Calculated properties

Crystal; Symmetry; Case; Method; Remark; Result; experiment
β-Mg₂P₂O₇; C2/m; -; r²SCAN; -; formation enthalpy -2.83 eV/atom; -
tetragonal Ga₅IrU; P4/mmm; uniaxial strain ε = +1% along [100]; HSE; -; V/N 17.9 Å3/atom; unstrained Ga5IrU (P4/mmm): volume 17.96 Å³/atom (diffraction)
HfReSe3Te; P3m1; -; HSE; -; magnetic moment per atom 0.47 μB per atom; -
B2 ScCu; Pm3̄m; -; GGA-PBEsol; without LO-TO splitting; ω_max(Γ) 194 cm^-1; -
monoclinic PdGeSe₄; P2/m; (100) biaxial strain, ε = +3%; r2SCAN+D3(BJ); -; "cell length a 6.056 Å; b 3.735 Å; lattice parameter c 6.446 Å; density 5.982 g/cm3; mean nearest-neighbor separation 2.535 Å; minimum first-shell distance around Ge 2.548 Å"; -
tetragonal HgPb₄SeTe₄; I4/mmm; -; WC; -; formation enthalpy -0.34 eV/atom; -
orthorhombic NbPb₂AlO₆; Amm2; -; HSE06@PBE; -; calculated E_gap 2.97 eV; -
orthorhombic CTe₂; Pbcn; 0.5 GPa; PET-MAD-S 1.6+D3(BJ) (machine-learned potential); "doubtful: it relaxed to a cell whose proportions differ from the given one's by over 8%; without LO-TO splitting"; ω_max(Γ) 1074 cm^-1; -
h-BN; P63/mmc; -; optB88-vdW; -; V/N 8.9 Å3/atom; volume 9.04 Å³/atom (diffraction)
AgGe2As3; Imm2; -; GGA-PBEsol; -; DOS within ~0.2 eV of EF 0.164 states/eV per atom; -
tetragonal WO₃; P4̄2₁m; +4.5% shear, axes [110] and [001]; mBJ; doubtful; harmonic average of the effective mass of holes over crystal directions 1.929 mₑ; -
hexagonal FeMn; P6̄m2; ordered P6̄m2 structure with 56% unlike-atom pairs; GGA-PBEsol; doubtful: the cells may be in different spin or electronic states, so their differences needn't come from the stated change; E − E(P3̄m1 ordering) 10.30 meV atom⁻¹; -
monoclinic ordered ZrPtSe₂.₅Te₁.₅; Pm; uniaxial strain ε = +0.8% along [100]; LDA; -; DOS within ~0.4 eV of EF 0.291 states/eV per atom; -
rhombohedral Al₇P₂As₃Bi₂; R3m; +1.6% (0001) biaxial strain, out-of-plane dimension fixed; HSE; -; calculated min. direct gap 0.348 eV; -
trigonal CdAgNaSeS; P3m1; uniaxial strain ε = +1.5% along [11̄00]; HSE; -; calculated E_gap 0.68 eV; -
MgLa2; I4/mmm; -; r²SCAN; -; calculated E_gap 0.00 eV; -
tetragonal VTiO₄; I4₁md; uniaxial strain ε = +1% along [100]; r²SCAN; -; "DOS within ~0.4 eV of EF 0.276 states/eV per atom; spin polarization around the Fermi energy 99.75 %; largest atomic spin magnetic moment 1.124 μ_B; uniaxial normal stress (compression negative) 3.342 GPa"; -
monoclinic Mg₂BaSi₂O₇; C2/c; -; r²SCAN; -; static dielectric constant ε0 9.2; -
HfTiO4; P-421m; +1% biaxial strain in the (001) plane; GGA-PBEsol; -; V/N 11.5 Å3/atom; -
triclinic ordered Mg₀.₅Cd₀.₅Mn₂SSe₂; P1; -; HSE; not the ground state; magnetic moment per atom 1.67 μB per atom; -
delta-GaSe; P63mc; +2.4% uniaxial strain along [1-100], other dimensions held; r2SCAN+D3(BJ); -; calculated min. direct gap 1.171 eV; GaSe (P63mc): band gap 2.3 eV (film, 3 layers, 77 K, scanning tunnelling spectroscopy)
tetragonal IrCo₅; P4/mmm; (001) biaxial strain, ε = -0.5%; MACE-MPA-0 (machine-learned potential); -; "elastic strain energy 0.499 meV atom⁻¹; average in-plane stress (σxx + σyy)/2 (tensile > 0) -1.406 GPa"; -
hexagonal WNiAs₂; P6₃/mmc; lattice fixed to that of NiWP₂; r²SCAN; -; "DOS within ~0.2 eV of EF 0.232 states/eV per atom; Voigt–Reuss–Hill shear modulus 132.1 GPa; Hill Young's modulus EH 346.3 GPa; second-order elastic constant C11 413.1 GPa; second-order elastic constant C12 232.8 GPa; second-order elastic constant C13 246.7 GPa"; -
tetragonal Sn₃U; P4/mmm; -; TM; -; calculated E_gap 0.00 eV; Sn3U (Pm-3m): band gap 0 eV (a metal, no gap)